Calculated properties

crystal & space group & functional & result & measured \\
\hline
VSb2 & Pnnm, #58 & DFT-r2SCAN & volume 24 Å^3/atom & VSb2 (I4/mcm): volume = 20.18 Å³/atom (293 K, diffraction) \\
RbLiHfF6 & F-43m, #216 & DFT-HSE06 & calculated smallest direct band-gap energy Eg,dir 9.93 eV & - \\
Li3MgNi4O8 & C2/m, #12 & DFT-HSE06 & Eg^HSE06 1.55 eV & - \\
Cu3AsS4 & I-42m & DFT-PBE & magnetization M 0.0 μB/atom & - \\
KNaTe & Pnma, #62 & r²SCAN+rVV10 & volume 33 Å^3/atom & volume = 33.78 Å³/atom (diffraction) \\
GdCoP & I41md & DFT-r2SCAN & magnetization M 2.1 μB/atom & - \\
Li4Ni3CoO8 & C2/m & DFT-r2SCAN & formation enthalpy -1.6 eV atom⁻¹ & - \\
Na3Ni2AlO6 & C2/m, #12 & r²SCAN+U & formation enthalpy -1.9 eV atom⁻¹ & - \\
AgBAs2S5 & P2, #3 & DFT-r2SCAN & formation enthalpy -0.2 eV atom⁻¹ & - \\
CrTiN2 & Imm2, #44 & DFT-PBE & volume 9 Å^3/atom & - \\
PdCr2O4 & I41/amd, #141 & r²SCAN+U & mass per unit volume 5.90 g/cc; ΔE vs. competing phases 192 meV/atom; density of states at the Fermi energy 0.26 per eV per atom & - \\
Sc2Sb & P4/nmm, #129 & DFT-r2SCAN & shear modulus G 47 GPa; tensile modulus 117 GPa & - \\